DFT results

DFT (PBEsol) gives Sr6CTeCl6 (P4/mmm) a K_0 of 35 GPa. TM gives the samarium gold germanide SmAu2Ge2 (I4/mmm) a net magnetic moment μ of 1.14 Bohr magnetons per atom. r2SCAN meta-GGA gives Ti3TaNb2GeSi2 (Amm2) a density of states within about 0.4 eV of the Fermi energy of 0.739 states/eV per atom. r2SCAN meta-GGA gives AlB2-type vanadium diboride (-0.8% biaxial strain in the (0001) plane) a density of states within about 0.2 eV of the Fermi energy of 0.381 states/eV per atom, an avg. Fermi velocity v_F of 5.116 10⁵ m/s, a total energy per atom referenced to zero strain of 2.476 meV/atom and a ⟨σ_∥⟩ (tension positive) of -6.425 GPa. vdW-DF2 gives 1T-WS2 (P-3m1) a K_0 of 45 GPa. In experiments on WS2 (P63/mmc), the bulk modulus is 61 GPa. HSE06+D3(BJ) gives Br (C2/m) (at 2 GPa) a volume per atom of 29.1 Å³ per atom. In the lab, Br (Cmce) at ambient pressure shows a volume of 31.89 Å³/atom (5 K, diffraction). optPBE-vdW gives intermetallic AgCu3Au3In (P-6m2) (at 3 GPa) a density of states within about 0.2 eV of the Fermi energy of 0.226 states/eV per atom. HSE06 hybrid DFT predicts that NiRhF6 (R-3) has a net magnetic moment μ of 0.38 Bohr magnetons per atom. HSE06 hybrid DFT gives intermetallic Sc6Ru3Rh2 (Immm) a density of states within about 0.4 eV of the Fermi energy of 0.433 states/eV per atom. HSE06+D3(BJ) predicts that Mo3S2Se4 (Cm) (+0.75% biaxial strain in the (001) plane) has a theoretical band gap of 1.41 eV. r2SCANh gives zircon-type ScVO4 (I41/amd) (-2.4% uniaxial strain along [001]) an onset energy of strong light absorption (abs. coeff. 10/μm) of 4.867 eV, a reflectance (589 nm) of 14.49 %, an optical constant n at 589 nm of 2.229, an Im(ñ) at 589 nm of 0.000, an optical constant n at 193 nm of 2.543 and an Im(ñ) at 193 nm of 0.939. HSE06 hybrid DFT gives ordered Si0.5Ge0.5O2 (I-4) a theoretical E_g^dir of 6.849 eV.